| Compound | Space group | System | Method | Result | lab value |
|---|---|---|---|---|---|
| CsFe2Se3 | Cmcm, orthorhombic | - | HSE06 | density of states within about 0.4 eV of the Fermi level 0.296 states/eV per atom; spin polarisation near the Fermi level 80.32 %; largest spin moment on one atom 2.574 μB | ordered moment = 1.705 μB (single crystal, for Fe, 4 K, single-crystal neutron diffraction) |
| Zr4C2SbS | P-6m2, hexagonal | hafnium substitutional on zirconium (Hf_Zr) (site 1 of 2), 1 in 16 | PBEsol | density of states within about 0.4 eV of the Fermi level 0.369 states/eV per atom | - |
| V5Au | Cmmm, orthorhombic | silver substitutional on gold (Ag_Au), 1 in 4 | HISS | density of states within about 0.4 eV of the Fermi level 0.561 states/eV per atom | - |
| YPd8Ga4 | C2/m | - | LDA | density of states within about 0.4 eV of the Fermi level 0.416 states/eV per atom | - |
| YIrZn | Cmcm, orthorhombic | cobalt substitutional on iridium (Co_Ir), 1 in 12 | r²SCAN+rVV10 | density of states within about 0.4 eV of the Fermi level 0.482 states/eV per atom | - |
| In2Al4N3P3 | Cm | Se substituting for P (next to 2 Al and 2 In), 16.7% Se | HSE06 | density of states within about 0.4 eV of the Fermi level 0.110 states/eV per atom | - |
| NbPdSi | Pnma, orthorhombic | platinum substitutional on palladium (Pt_Pd), 1 in 8 | rev-vdW-DF2 | density of states within about 0.4 eV of the Fermi level 0.565 states/eV per atom | - |
| Ti7Nb3Ga3Sb3 | P-62m, hexagonal | neutral vacancy on the titanium sublattice (V_Ti) (15-fold site), 32-atom cell | r²SCAN+SOC | density of states within about 0.4 eV of the Fermi level 0.752 states/eV per atom | - |
| Ag6Cu | Fmmm | - | WC | density of states within about 0.4 eV of the Fermi level 0.258 states/eV per atom | - |
| PtPdCu6 | P4/mmm, tetragonal | nickel substitutional on palladium (Ni_Pd), 1 in 4 | r²SCAN | density of states within about 0.4 eV of the Fermi level 0.446 states/eV per atom | - |
| Sc3SiC | Pm-3m, cubic | indium substitutional on silicon (In_Si), 12.5% In | HSE06 | density of states within about 0.4 eV of the Fermi level 0.334 states/eV per atom | - |
| HgCoS2 | R-3m, rhombohedral | - | LDA | density of states within about 0.4 eV of the Fermi level 0.497 states/eV per atom | - |